1. HgPbAsBi (#160): PBE E_f 0.2 eV per atom
2. Sc5AlN6 (#12), (001) biaxial strain, ε = +1.6%: PET-OMAD-S (machine-learned potential) atomic volume 11 Å³/atom
3. MgCd2ZnS4 (P3m1): PET-OMat-S (machine-learned potential) E_f -0.9 eV per atom
4. silicon carbide (SiC) (#194), at p = 4 GPa: rev-vdW-DF2 (remark: without LO-TO splitting) highest optical phonon frequency at Γ 1022 1/cm; vs lab value: SiC (3-layer polytype, F-43m) at ambient pressure: highest zone-centre phonon = 795 cm⁻¹ (Raman)
5. Co3Ni2Si10 (C2/m), -1% uniaxial strain along [010]: PBE D(E) averaged from about 0.4 eV below to about 0.4 eV above EF 0.220 states/eV per atom, ΔE vs. the undeformed cell 0.771 meV/atom, applied uniaxial stress (σ > 0 for tension) -1.933 GPa
6. InGaSb2 (#8), Cm ordering: AM05 (remark: doubtful: it includes the strain energy of another functional's geometry) energy per atom referenced to the P1 atomic arrangement 6.005 meV/atom
7. Fe2CoNi (Pmm2), +3.6% shear strain between [001] and [010]: r2SCAN+rVV10 net spin moment 2.0 μB per atom
8. Ga3AsSb2 (I-4m2), +3% biaxial strain in the (001) plane: PBEsol ε⊥ (normal to the (001) plane) -2.907 %